Calculated properties

r2SCAN predicts that Ni$_{12}$Si [Im$\bar{3}$] has a largest atomic moment of 0.68 μB, a magnetisation of 0.61 T, a size of the spin polarisation at Fermi level of 69 % and a lead of parallel spins over the best other order of 46 meV per magnetic atom.

r²SCAN+U predicts that NdFeO3 [Pnma] (remark: 4f moments left out) has a largest atomic moment of 3.93 μB, a magnetisation of 0.00 T and a lead of parallel spins over the best other order of -228 meV per magnetic atom. Experimentally, NdFeO3 (Pnma) has an ordered moment of 4.57 μB (for Fe, 43 K, neutron powder diffraction) and a saturation magnetisation of 0.0062 T (orthoferrite, weak net moment).